C7H7CuNO6 in No. 15; r2SCAN+rVV10; average volume per atom 8.9 Å³/atom [experiment: volume = 9.90 Å³/atom (298 K, diffraction)]
Tl2Ca3O6 in Pbam; r2SCAN meta-GGA; average volume per atom 14.1 Å³/atom [experiment: volume = 14.08 Å³/atom (diffraction)]
BaIrZn2In in No. 123; r2SCAN meta-GGA; average volume per atom 24.8 Å³/atom
AgGa in No. 62; r2SCAN meta-GGA; average volume per atom 17.4 Å³/atom [experiment: AgGa (Pm-3m): volume = 15.94 Å³/atom (diffraction)]